Simulation summary

r2SCAN+rVV10 gives a Co substitutional on Pt (CoPt) (site 5 of 5) in Pt7Cu5 (space group Pmm2, #25) (14.3% Co substitution) a density of states within about 0.4 eV of the Fermi level of 0.622 states/eV per atom, a spin polarisation near the Fermi level of -18.59 %, a net spin moment of the cell of 2.629 μB and a largest spin moment on one atom of 2.194 μB. MGGAC predicts that a Sb substitutional on P (SbP) (next to 3 Mo and 3 Ta) in TaNbMo4P6 (space group P-6m2, #187) (1/18 substitution) has a density of states within about 0.4 eV of the Fermi level of 0.444 states/eV per atom. DFT-r2SCAN predicts that Ca2Y3S6 (space group C2/m, #12) (remark: doubtful) has a density of states within about 0.4 eV of the Fermi level of 0.240 states/eV per atom. DFT-r2SCAN predicts that Pd2AgTe4 (space group I41/amd) has a density of states within about 0.4 eV of the Fermi level of 0.541 states/eV per atom. DFT (LDA) predicts that Pb substituting for In (site 1 of 5) in In5AlN4As2 (space group P3m1) (1 in 15) has a density of states within about 0.4 eV of the Fermi level of 0.168 states/eV per atom. rev-vdW-DF2 predicts that an Ag substitutional on vanadium (Ag_V) (12-fold site) in V5S4 (space group I4/m, #87) (1/15 substitution) has a density of states within about 0.4 eV of the Fermi level of 0.694 states/eV per atom. MS-PBEl predicts that spinel MgV2O4 (remark: not the ground state) has a density of states within about 0.4 eV of the Fermi level of 0.483 states/eV per atom, a spin polarisation near the Fermi level of 99.21 % and a largest spin moment on one atom of 1.855 μB. As measured, it has an ordered moment of 0.47 μB (for V, the component along c, at a low temperature, by neutron diffraction, on a single crystal). DFT (LDA) gives neutral interstitial Zn (Zn_i) in BaZnGa (space group Pnma, #62) (24 atoms per supercell) a density of states within about 0.4 eV of the Fermi level of 0.556 states/eV per atom.